{"compound": "Sc5Ti4N7", "space_group": "R-3m", "system": "O at infinite dilution", "method": "DFT (r2SCAN)", "heat of solution of O on N's site [eV]": -7.28, "heat of solution of O on N's site at saturation [eV]": -0.27, "change of volume by one atom of O on N's site [Å³]": -1.3}
{"compound": "HfAl4C4", "space_group": "P63mc", "system": "start: r²SCAN", "method": "G0W0@r2SCAN", "least direct gap by G0W0 from r2SCAN [eV]": 1.46, "excess of the least direct gap over the band gap by G0W0 from r2SCAN [eV]": 0.72}
{"compound": "Bi6MoO9Cl6", "space_group": "C2/m", "method": "r2SCAN+D4", "shear modulus [GPa]": 29, "Young's modulus [GPa]": 72}
{"compound": "As2O3", "space_group": "Pna21", "method": "DFT (r2SCAN)", "shear modulus [GPa]": 8, "Young's modulus [GPa]": 20, "experiment": "As2O3 (amorphous): shear modulus 4.5 GPa, Young's modulus 11.9 GPa"}
{"compound": "GdPaHf6O16", "space_group": "P1", "method": "DFT (r2SCAN)", "density [g/cm³]": 9.78, "energy above competing phases [meV/atom]": 50, "cohesive energy [eV/atom]": 7.71}
{"compound": "Sr4Y6Si6O25", "space_group": "P-6", "method": "hybrid DFT (HSE06)", "calculated least direct gap [eV]": 5.09, "calculated band gap with spin-orbit coupling [eV]": 5.09}
{"compound": "Fe2Cr4O15(310) surface", "space_group": "C2", "method": "r2SCAN+U+rVV10", "remark": "perhaps lowered by a distortion", "surface energy [J/m2]": 0.52}
{"compound": "MnTi3O6", "space_group": "R3", "method": "DFT (r2SCAN)", "calculated band gap [eV]": 0.00}
{"compound": "Ga3AsS3", "space_group": "Pmn21", "method": "DFT (r2SCAN)", "binding energy of a hydrogen-like acceptor [meV]": 99.8, "orbital radius of a hydrogen-like acceptor [Å]": 6.8, "binding energy of a hydrogen-like donor [meV]": 33.2, "orbital radius of a hydrogen-like donor [Å]": 21.9, "static permittivity that screens a point charge": 9.9}
{"compound": "Zn2Ga2S5", "space_group": "P21", "method": "DFT (r2SCAN)", "magnetic moment [μB/atom]": 0.00}
{"compound": "Sc2CuAs", "space_group": "Cmcm", "method": "DFT (r2SCAN)", "remark": "the magnetic order is undecided", "largest atomic moment [μB]": 0.07, "magnetisation [T]": 0.04, "size of the spin polarisation at Fermi level [%]": 1, "lead of parallel spins over the best other order [meV per magnetic atom]": 0.0}
{"compound": "ZrTiSi", "space_group": "I4/mmm", "method": "DFT (r2SCAN)", "calculated band gap [eV]": 0.00}
{"compound": "Ta", "space_group": "Im-3m", "system": "(211) surface", "method": "r2SCAN+rVV10", "work function [eV]": 4.03, "experiment": "work function 4.45 eV ((211) face)"}
{"compound": "Cs2NiPt3Ge4", "space_group": "P1", "method": "DFT (r2SCAN)", "volume [Å³/atom]": 25.6}
{"compound": "AlSi12C12NH", "space_group": "P-3m1", "method": "r2SCAN+rVV10", "calculated excess of a free layer's least direct gap over its band gap [eV]": 0.03, "depth of a free layer's highest filled level below the vacuum's [eV]": 1.27, "step in the vacuum level across a free layer [eV]": 0.00, "calculated excess of a free layer's band gap over the crystal's [eV]": 0.21, "net moment of a free layer [μB per nm²]": 0}
{"compound": "Ti3Mn2Si3", "space_group": "P63/mcm", "method": "DFT (r2SCAN)", "formation energy [eV/atom]": -0.66}